HSE06@PBE run on tungsten molybdenum sulfide W3MoS8 (#25), -3.6% (010) biaxial strain finished: calculated smallest direct gap = 1.668 eV; vs experimental value: Mo0.25W0.75S2 (alloy, P63/mmc): band gap 2.27 eV (1 layer, 300 K, scanning tunnelling spectroscopy)